rutile HfO₂, [100] axis strained by +3.6%, remaining dimensions unchanged by GGA-PBEsol -> lowest zone-center optical phonon frequency (negative if imaginary) 94.96 cm-1, average high-frequency dielectric constant 4.713 [expt.: unstrained HfO2 (phase not stated): electronic permittivity 4 (refractive index squared)]
PbSb2O6 (space group P-31m) by r²SCAN -> lowest zone-center optical phonon frequency (negative if imaginary) 73.66 cm-1, average high-frequency dielectric constant 4.079, polarization-averaged long-wavelength refractive index 2.020, n_e − n_o -0.046 [expt.: refractive index 1.92 (at 589 nm, along c, immersion in Cargille liquids)]
InNaS₂ (space group R-3m) by GGA-PBEsol -> lowest zone-center optical phonon frequency (negative if imaginary) 122.4 cm-1
FeNbSb half-Heusler by PET-OMat-S (machine-learned potential) -> lowest zone-center optical phonon frequency (negative if imaginary) 204.7 cm-1
Au₂PtAg (space group P-6m2) by EAM (force field) -> lowest zone-center optical phonon frequency (negative if imaginary) 35.44 cm-1
NbReMo2S8 (space group P-6m2) by rVV10 -> lowest zone-center optical phonon frequency (negative if imaginary) 18.36 cm-1
ordered Ge₀.₅Si₀.₅O₂ (space group F-43m) by PET-OMat-S (machine-learned potential) -> lowest zone-center optical phonon frequency (negative if imaginary) -116.5 cm-1
ZrO2 (space group Pca21), +1.6% uniaxial strain along [001], other dimensions held by GGA-PBE -> lowest zone-center optical phonon frequency (negative if imaginary) 113.9 cm-1, average high-frequency dielectric constant 5.456, polarization-averaged long-wavelength refractive index 2.336 [expt.: unstrained ZrO2 (phase not stated): electronic permittivity 4.8 (from refractive index squared), refractive index 2.13]